DFT results

| Compound | Space group | System | Theory | Remark | Result | measured |
|---|---|---|---|---|---|---|
| rhombohedral InTeS<sub>2</sub>(11-20) surface | No. 166 | slab thickness = 3.8 Å | HSEsol | doubtful | electron affinity χ 5.31 eV | - |
| MgAg5Ga6 | C2/m | (010) surface, 4.4 Å film | GGA-PBEsol | - | surface energy per unit area 0.99 J/m^2 | - |
| trigonal Sr<sub>2</sub>Au<sub>6</sub>Ge<sub>3</sub> | No. 157 | V<sub>Sr</sub>[0], supercell size: 33 atoms | GGA-PBEsol | - | mean density of states in a window of roughly ±0.4 eV centred on E<sub>F</sub> 0.385 states/eV per atom | - |
| CdI2-type calcium iodide | No. 164 | 2D sheet, 2-layer | r2SCAN+D3(BJ)-ATM | - | electron affinity χ 2.73 eV | - |
| orthorhombic ordered CdSe<sub>0.5</sub>Te<sub>0.5</sub>(100) surface | No. 31 | slab thickness = 8.9 Å | LDA | - | electron affinity χ 4.46 eV | - |
| orthorhombic cesium bromodiiodide(001) surface | No. 62 | slab thickness = 9.7 Å | r²SCAN | - | electron affinity χ 3.96 eV | - |
| rhombohedral K<sub>4</sub>CdBr<sub>6</sub> | No. 167 | K<sub>i</sub>[0], supercell size: 44 atoms | LDA | doubtful: the moment doesn't fit the electron count, so bands are partly filled on this k-mesh | net magnetic moment of the simulation cell (spin only) 0.752 Bohr magnetons; largest local magnetic moment (spin contribution) 0.368 Bohr magnetons | - |
| tetradymite-type Sb<sub>2</sub>SeTe<sub>2</sub> | - | As<sub>Sb</sub>, 7.14% As doping | TPSSh | doubtful: differences from other cells or methods may come from unequal k-meshes, smearings or other settings | calculated largest eigenvalue gap in the neighborhood of the Fermi level 0.453 eV; calculated HOMO-LUMO energy gap ΔE<sub>HL</sub> 0.453 eV | undoped Sb2SeTe2 (R-3m): band gap 0.34 eV (296 K, optical transmission) |
| BaSbO2Cl | Cmcm | (100) surface, 11.6 Å film | HSE06 | - | surface energy per unit area 0.75 J/m^2 | - |
| rhombohedral Sc<sub>2</sub>SiSe | No. 166 | - | BEEF-vdW | doubtful: it includes the strain energy of another functional's geometry | formation energy -1.15 eV atom⁻¹ | - |
| tetragonal titanium disulfide | No. 87 | - | r²SCAN | - | lattice constant a 12.57 Å; unit-cell edge length c 3.426 Å | - |
| orthorhombic CuPtSb | No. 64 | - | LDA | - | mean density of states in a window of roughly ±0.4 eV centred on E<sub>F</sub> 0.378 states/eV per atom | - |
| monoclinic Zn<sub>2</sub>ZrSn<sub>3</sub>O<sub>10</sub> | No. 8 | - | HSE06 | - | CBM effective mass 0.33 m₀ | - |
| Ba2CaTeO6 | Fm-3m | (110) surface, 8.9 Å film | MS0 | - | electron affinity χ 2.69 eV | - |
| monoclinic InAl<sub>4</sub>As<sub>2</sub>Sb<sub>3</sub>(010) surface | No. 8 | slab thickness = 4.3 Å | HSE12 | - | valence band maximum below the vacuum level 5.78 eV | - |
| trigonal La<sub>3</sub>RhAl<sub>3</sub>Ge<sub>2</sub> | No. 157 | - | vdW-DF2 | - | mean density of states in a window of roughly ±0.4 eV centred on E<sub>F</sub> 0.454 states/eV per atom | - |
| trigonal Ta<sub>2</sub>W(10-10) surface | No. 164 | slab thickness = 7.9 Å | TM | doubtful: it includes the strain energy of another functional's geometry | surface energy per unit area 3.61 J/m^2 | - |
| K3ScTa2O9 | P-3m1 | neutral Ta vacancy, 30-atom cell, from the pure elements | HSE06 | doubtful: it includes the strain energy of another functional's geometry | E<sub>f</sub> 17.86 eV | - |
| orthorhombic SrSnZnSb<sub>2</sub> | No. 36 | - | MACE-MPA-0 (machine-learned potential) | - | formation energy -0.40 eV atom⁻¹ | - |
| hexagonal La<sub>2</sub>CuAl<sub>3</sub> | No. 194 | - | r²SCAN | - | lattice constant a 5.810 Å; unit-cell edge length c 8.745 Å | - |
| Ce2N2Se | P-3m1 | (11-20) surface, 5.8 Å film | GGA-PBEsol | - | calculated lowest direct band-gap energy E<sub>dir</sub> 1.041 eV | - |
| chalcopyrite silver gallium sulfide | - | Pb<sub>Ga</sub>, site fraction 1/16 | HSE06 | - | calculated largest eigenvalue gap in the neighborhood of the Fermi level 0.691 eV; calculated HOMO-LUMO energy gap ΔE<sub>HL</sub> 0.576 eV; net magnetic moment of the simulation cell (spin only) 1 Bohr magnetons; largest local magnetic moment (spin contribution) 0.144 Bohr magnetons | undoped AgGaS2 (I-42d): band gap 2.7 eV |
| tetragonal MoFe<sub>2</sub>Pt<sub>3</sub> | No. 123 | - | GGA-PBEsol | - | magnetic moment 1.09 Bohr magnetons per atom | - |
| Zr2BN | Cmcm | - | r2SCAN+SOC | doubtful: it includes the strain energy of another functional's geometry | formation energy -1.38 eV atom⁻¹ | - |
| trigonal CoTeS | No. 156 | 2D sheet, 2-layer | HSE06 | doubtful | vacuum work function 4.86 eV | - |
| trigonal CaAuAl | No. 157 | Au<sub>Ca</sub>[0], relative to the pure elements, supercell of 27 atoms | GGA-PBEsol | - | E<sub>f</sub> 1.30 eV | - |
| Y3Pt2PdIn2Sn | Amm2 | (010) surface, 6.6 Å film | GGA-PBEsol | - | surface energy per unit area 1.60 J/m^2 | - |
| trigonal Ga<sub>3</sub>NPSb(11-20) surface | No. 156 | slab thickness = 3.7 Å | GGA-PBEsol | - | valence band maximum below the vacuum level 5.39 eV | - |
| Fe3Ge | Fm-3m | (110) surface, 8.0 Å film | r²SCAN | - | mean density of states in a window of roughly ±0.2 eV centred on E<sub>F</sub> 0.713 states/eV per atom; spin polarization ratio near the Fermi energy -45.20 %; largest local magnetic moment (spin contribution) 2.817 Bohr magnetons | - |
| orthorhombic La<sub>2</sub>Zn<sub>3</sub>Ge | No. 25 | - | r²SCAN | - | mean density of states in a window of roughly ±0.4 eV centred on E<sub>F</sub> 0.769 states/eV per atom | - |
| cubic TiV<sub>2</sub>Ru(110) surface | No. 216 | slab thickness = 10.6 Å | LDA | - | vacuum work function 4.26 eV | - |
| MgLaSi2 | I41/amd | neutral Mg-on-Si antisite (3-fold site), 32-atom cell | HSE06 | - | mean density of states in a window of roughly ±0.4 eV centred on E<sub>F</sub> 0.190 states/eV per atom | - |